Computed values

We ran MACE-MPA-0 (machine-learned potential) on NaSrIn3P4 (space group P-43m) and found that its E_form is -0.31 eV per atom.
We ran PBE+D3(BJ) on orthorhombic AlGaSb3Tl (space group Imm2) (remark: doubtful: it includes the strain energy of another functional's geometry) and found that its E_form is 0.02 eV per atom.
We ran LAK on orthorhombic InN3ScY (space group Cmcm) (remark: doubtful: it includes the strain energy of another functional's geometry) and found that its E_form is -1.26 eV per atom.
We ran GGA-PBEsol on orthorhombic Co3NiSn2 (space group Amm2) and found that its E_form is 0.05 eV per atom.
When orthorhombic ClIIn2 (space group Amm2) is calculated with rev-vdW-DF2, the E_form is -0.81 eV per atom.
When monoclinic Ga2Ni3Sb2 (space group C2/m) is calculated with LDA (remark: doubtful: it includes the strain energy of another functional's geometry), the E_form is -0.25 eV per atom.
When Ca2CdZnO4 (space group P4/mmm) is calculated with GGA-PBE, the E_form is -2.01 eV per atom.
When hexagonal C3GeSi2 (space group P6_3mc) is calculated with GGA-PBE, the E_form is -0.04 eV per atom.
We ran GGA-PBEsol on orthorhombic MoO6W (space group Cmm2) (started as Cmm2 (form 1)) and found that its E_form is -2.11 eV per atom.
When cubic AlO4Pt2 (space group Fd-3m) is calculated with r²SCAN, the E_form is -0.80 eV per atom.
We ran WC on cubic triiron silicide (space group Pm-3n) (remark: doubtful: it includes the strain energy of another functional's geometry) and found that its E_form is -0.30 eV per atom. Measurements on Fe3Si (Fm-3m) find a formation enthalpy of -103 kJ/mol (at 298 K, by metal solution calorimetry).
When TaNbN2 (space group Imm2) is calculated with optB88-vdW, the E_form is -1.56 eV per atom.
We ran LDA on monoclinic AlBN2 (space group C2/m) and found that its E_form is -1.13 eV per atom.
We ran MACE-MPA-0 (machine-learned potential) on CoNiPbS4 (space group Cm) and found that its E_form is -0.22 eV per atom.
When monoclinic AlN3Sc2 (space group C2/m) (C2/m order with 50% unlike pairs) is calculated with LDA, the E_form is -2.23 eV per atom.
We ran WC on tetragonal Ba2O6PbZr (space group P4/mmm) and found that its E_form is -2.64 eV per atom.
When LiYAgP2 (space group Pmmm) is calculated with PBEsol+SOC (remark: doubtful: it includes the strain energy of another functional's geometry), the E_form is -0.75 eV per atom.
We ran SCAN on hexagonal HfMo2N3 (space group P-6m2) (remark: doubtful: it includes the strain energy of another functional's geometry) and found that its E_form is -0.79 eV per atom.
We ran r²SCAN on orthorhombic InSbTe4 (space group Cmmm) and found that its E_form is 0.07 eV per atom.
When Zr3GeO8 (space group I-42m) is calculated with MACE-MPA-0 (machine-learned potential), the E_form is -3.10 eV per atom.
We ran revPBE+D3(BJ) on trigonal In4S3Se (space group P3m1) and found that its E_form is -0.59 eV per atom.
We ran PW91 on monoclinic Bi5Sb3Te12 (space group Pm) (remark: doubtful: it includes the strain energy of another functional's geometry) and found that its E_form is -0.14 eV per atom.
When monoclinic I4Tl2Zn (space group P2_1) is calculated with TPSS (remark: doubtful: it includes the strain energy of another functional's geometry), the E_form is -0.71 eV per atom.
When orthorhombic HfSi4W (space group F222) is calculated with GGA-PBE, the E_form is -0.36 eV per atom.